Computed values

Ba2 Ni2 Pd2 Sb3 [No. 119]; DFT-PBEsol; volume per atom: 23.6 Å³ per atom
Pb3ZnSTe3 [R3m]; hybrid DFT (HSE06); volume per atom: 36.9 Å³ per atom
Al1 O6 Sc1 Zn3 [No. 160], 1.5 GPa; DFT (r2SCAN); volume per atom: 11.1 Å³ per atom
Ta1 W7 [No. 65]; PET-MAD-S 1.6 (machine-learned potential); GH: 117.0 GPa; polycrystalline Young's modulus (Hill): 298.5 GPa; total energy with respect to the Immm structure: -2.71 meV/atom; VRH Poisson's ratio: 0.276; longitudinal acoustic velocity (polycrystalline average): 4.476 km/s; S-wave velocity of the polycrystalline material: 2.491 km/s
ordered Mg0.25Zn0.75Co [No. 123]; hybrid DFT (HSE06); average DOS within approximately ±0.2 eV of the Fermi level: 0.246 states/eV per atom; spin polarisation in the vicinity of the Fermi level: 18.48 %; highest spin magnetic moment among all atomic sites: 1.930 Bohr magnetons
SiGe [I-4m2]; SCAN; heat of formation: 0.42 eV/atom
Li3MgTl4 [P-4m2]; DFT (r2SCAN); heat of formation: -0.11 eV/atom
La1 Si2 Sr1 Zn2 [No. 164], ε_biax = +2.25% in the (0001) plane, all other strains zero; sX-LDA; average DOS within approximately ±0.2 eV of the Fermi level: 0.398 states/eV per atom
CaPb3 [Pm-3m]; mBEEF; volume per atom: 29.6 Å³ per atom; vs lab value: volume 29.25 Å³/atom (diffraction)
melanothallite (Cu2OCl2); DFT (r2SCAN); calculated bandgap: 0.00 eV
Mo1 Nb1 [No. 221]; DFT-PBEsol; bulk modulus: 233 GPa
Ca2 Ir4 Sn3 Zn1 [No. 115]; DFT-PBEsol; volume per atom: 20.2 Å³ per atom